crystal & space group & system & method & remark & result & experiment \\
\hline
tetragonal WTeO$_6$ & P4cc & - & DFT-PBEsol & - & calculated density 6.407 g/cc; mean nearest-neighbour (NN) spacing 1.874 angstrom; lattice parameter a 5.253 angstrom; lattice constant c 7.654 angstrom; average distance from the Te site to its 5 nearest neighbors 1.906 angstrom & - \\
trigonal AlBN$_2$ & P3m1 & - & vdW-DF & - & E$_{form}$ -1.2 eV atom⁻¹ & - \\
NiBr2 & P-3m1 & - & HSE03 & - & calculated band gap 3.0 eV & NiBr2 (R-3m): band gap = 3.5 eV (single crystal, 100 K, photoconductivity) \\
trigonal In$_6$SbAs$_2$P$_3$ & P31m & +1% biaxial strain in the (0001) plane & DFT-PBE & - & strain energy 1.951 meV atom⁻¹; avg. in-plane stress (+ = tension) 1.057 GPa & - \\
trigonal AgNa$_2$I$_3$ & P-3m1 & - & DFT-PBEsol & - & directionally averaged hole effective mass (harmonic mean) 0.842 m₀; G$_{Hill}$ 9.74 GPa; isotropic Young's modulus in the Voigt–Reuss–Hill (VRH) scheme 25.69 GPa; c$_{11}$ 36.12 GPa; c$_{12}$ 18.61 GPa & - \\
cubic GaLi$_3$ & Fm-3m & +0.5% uniaxial strain along [111] & rev-vdW-DF2 & - & density of states within about 0.2 eV of the Fermi energy 0.402 states/eV per atom; ⟨v$_F$⟩ 8.038 10⁵ m/s & - \\
tetragonal GaAgS$_2$ & - & +1% biaxial strain in the (001) plane & PET-OMAD-S (machine-learned potential) & - & strain energy 0.940 meV atom⁻¹; avg. in-plane stress (+ = tension) 0.671 GPa & - \\
ZrSnSe4 & P-4m2 & - & PET-MAD-S 1.6 (machine-learned potential) & - & lowest optical phonon frequency at Γ (imaginary shown as negative) 46.73 1/cm & - \\
FeMnBr$_4$ & - & ultrathin sheet, +4% uniaxial strain in its plane, at right angles to a shortest lattice vector & DFT (LDA) & - & net spin moment 1.5 μ_B/atom & - \\
Mn2SeSO8 & Amm2, no. 38 & - & CHGNet 0.3.0 (machine-learned potential) & - & average volume per atom 13 Å³/atom & - \\
tetragonal TiHfO$_4$ & I4$_1$md & - & DFT-PBEsol & - & average volume per atom 11 Å³/atom & - \\
Co3C & Pnma & -3.6% uniaxial strain along [100], other dimensions held & DFT-PBEsol & - & net spin moment 0.7 μ_B/atom & - \\
MnFeCo2 & Cmm2 & - & PET-OMat-S (machine-learned potential) & without LO-TO splitting & highest Γ-point phonon frequency 292 1/cm & - \\
rhombohedral GaInSc$_2$Se$_6$ & R3 & - & vdW-DF-cx & - & Θ$_D$ (elastic) 239.5 K & - \\
tetragonal RhPt$_7$ & P4/mmm & - & MACE-MPA-0 (machine-learned potential) & without LO-TO splitting & highest Γ-point phonon frequency 179 1/cm & - \\
HfTa3Si4 & Pmmm & at 20 GPa & DFT-PBEsol & - & density of states within about 0.2 eV of the Fermi energy 0.396 states/eV per atom & - \\